Calculated properties

We ran HSE06 on hexagonal Cr2CSn in P63/mmc (remark: doubtful) and found that its shear modulus (Hill average) is 74.60 GPa, its Young's modulus (Hill average) is 185.2 GPa, its elastic constant C11 is 240.0 GPa, its elastic constant C12 is 85.48 GPa, its elastic constant C13 is 57.14 GPa and its elastic constant C33 is 203.7 GPa.
When cubic cadmium selenide in Fm-3m is calculated with MS-PBEl, the volume is 23.3 Å³ per atom. As measured, CdSe (P63mc) has a volume of 28.05 Å³/atom (diffraction).
When cubic W3Co in Pm-3n is calculated with HSE12s, the magnetic moment is 0.74 μB per atom.
We ran PBEsol on ZnY2 in P4/mmm and found that its bulk modulus is 53 GPa.